DFT (LDA) predicts that an ultrathin sheet of SiP (bilayer, 180° twist, P on top of Si) has an electron affinity of 4.83 eV.
DFT (PBEsol) predicts that B1 HfN has a formation energy of -1.88 eV per atom. Measurements on it find a formation enthalpy of -88.2 kcal/mol (B1, 298 K).
SG4 gives ordered Ba0.5Sr0.5CdSb2 (P4/nmm, No. 129) (2:2 superlattice) a volume of 29.2 Å³ per atom.
DFT (r2SCAN) gives CoMnSi (P6_3/mmc, No. 194) (remark: doubtful) a volume of 11.8 Å³ per atom. In experiments on CoMnSi (Pnma), the volume is 12.27 Å³/atom (diffraction).